We ran revPBE on Ge₃C (P4̄m2, No. 115) and found that its volume is 18.3 Å³ per atom. When Na2S (Fm-3m) is measured, the volume is 23.39 Å³/atom (diffraction). When antifluorite Na2S (Fm-3m) is calculated with PET-OMat-S (machine-learned potential), the volume is 23.6 Å³ per atom. When Cd2HgS3 (I-4m2) is calculated with DFT (PBEsol), the volume is 25.0 Å³ per atom. When Ag (Fm-3m) at ambient pressure is measured, the volume is 17.05 Å³/atom (293 K, diffraction). We ran DFT (PBEsol) on Ag (at 20 GPa) and found that its volume is 14.8 Å³ per atom. As measured, ZrB2 (P6/mmm) at ambient pressure has a volume of 10.18 Å³/atom (diffraction). When AlB2-type ZrB₂ (P6/mmm, No. 191) (at 7.5 GPa) is calculated with PET-OMAD-S (machine-learned potential), the volume is 9.8 Å³ per atom. In the lab, PtS (P42/mmc) at ambient pressure shows a volume of 18.36 Å³/atom (diffraction). We ran PET-OMat-S (machine-learned potential) on tetragonal PtS (at 3 GPa) and found that its volume is 18.5 Å³ per atom. In experiments on Ta2C (P-3m1), the volume is 13.77 Å³/atom (293 K, diffraction). We ran DFT (PBEsol) on anti-CdI2-type Ta₂C and found that its volume is 13.6 Å³ per atom. In the lab, LaNbO4 (C2/c) at ambient pressure shows a volume of 13.95 Å³/atom (diffraction). When fergusonite LaNbO4 (C2/c) (at 4 GPa) is calculated with DFT (PBE), the volume is 13.8 Å³ per atom.